Calculated properties

| Compound | Space group | Case | Functional | Remark | Result | lab value |
|---|---|---|---|---|---|---|
| VAlAs2I2 | Amm2 | -3% strain applied along the [100] axis | PBE+D3(BJ) | - | V/N 24.4 Å³/atom | - |
| Ru3RhAl4 | Im-3m | - | PBE | - | lowest optical phonon frequency at Γ (imaginary shown as negative) 107.8 cm^-1 | - |
| Sr2TiSnO6 | Fm-3m | - | PBE | - | Poisson's ratio (Voigt–Reuss–Hill average) 0.252; speed of sound (longitudinal, polycrystalline) 7.074 km s⁻¹; polycrystalline shear wave velocity 4.074 km s⁻¹; Debye temperature from elastic wave velocities 571.9 K | - |
| GaIn4SbAs4 | I4mm | - | SevenNet-l3i5 (machine-learned potential) | - | lowest optical phonon frequency at Γ (imaginary shown as negative) -87.70 cm^-1 | - |
| Cr4MgS8 | R3m | +1.5% strain applied along the [11-20] axis | SevenNet-l3i5 (machine-learned potential) | doubtful | V/N 18.6 Å³/atom | - |
| Na3PAs2Cl2 | Fmm2 | - | PBE+D4 | doubtful: it includes the strain energy of another functional's geometry | enthalpy of formation -0.71 eV/atom | - |
| InTiLa2O6 | R-3 | - | LDA | doubtful: it includes the strain energy of another functional's geometry | enthalpy of formation -3.14 eV/atom | - |
| TiZrBa2O6 | P4/mmm | - | WC | - | calculated Eg 2.28 eV | TiZrBa2O6 (alloy, Pm-3m): band gap 3.3 eV (diffuse reflectance) |
| Al2AsSb | P3m1 | - | revPBE | doubtful: the gap is so narrow that the bands may be inverted | harmonic average of the effective mass of holes over crystal directions 0.204 mₑ | - |
| Al3Ta2C4 | P63/mmc | +2% (11-20) biaxial strain | PBEsol | - | density of states within about 0.4 eV of the Fermi energy 0.148 states/eV per atom; strain-induced change in total energy 11.28 meV/atom; average in-plane stress (tensile positive) 8.086 GPa | - |
| Au4N3Br3 | C2 | - | PET-MAD-S 1.6 (machine-learned potential) | - | V/N 20.4 Å³/atom | - |
| CuMgCaS3 | P-62c | - | PET-MAD-S 1.6 (machine-learned potential) | - | enthalpy of formation -1.22 eV/atom | - |
| Th2AsO2I | P4mm | - | r²SCAN | - | K0 41 GPa | - |
| HfAl2CaO6 | Pmma | ordering with Pmma symmetry, 33% of pairs unlike | PBEsol | - | calculated Eg 3.15 eV | - |
| Fe3Cr | R-3m | - | r²SCAN | not the ground state; doubtful | calculated Eg 0.00 eV | - |
| delafossite AlCuO2 | R-3m | - | PBE | - | lowest optical phonon frequency at Γ (imaginary shown as negative) 152.1 cm^-1; mean electronic dielectric constant ε∞ 5.511 | electronic permittivity 3.6 (single crystal, along c, refractive index from interference fringes) |
| MoV4Ti | F-43m | -0.8% strain applied along the [001] axis | PBEsol | - | V/N 14.0 Å³/atom | - |
| Ca2BaF6 | P-3m1 | +1.6% (0001) biaxial strain | PBEsol | - | V/N 15.7 Å³/atom | - |
| Ru5Cu3 | Im-3m | at 2 GPa | PBEsol | - | V/N 12.8 Å³/atom | - |
| Pt2PdNiSi4 | Pm | - | r²SCAN | doubtful: it includes the strain energy of another functional's geometry | enthalpy of formation -0.58 eV/atom | - |
| YMg2PO2 | I4/mmm | - | PBEsol | - | volumetric mass density 3.776 g/cc; mean distance to the closest neighbouring atom 2.206 Å; a 3.924 Å; c lattice constant 11.45 Å; average nearest-neighbor distance at the 2-coordinate Y site 2.307 Å | - |
| CdI2-type NiTe2 | - | - | PBE+D3(BJ) | without LO-TO splitting | highest phonon wavenumber at q = 0 (without LO–TO splitting) 222 cm^-1 | - |
| Zr2Hf5N7 | C2/m | - | PET-OMAD-S (machine-learned potential) | - | V/N 11.5 Å³/atom | - |
| AlScP2 | P3m1 | at a pressure of 2 GPa | HSE06 | - | calculated minimum direct band gap 2.678 eV | - |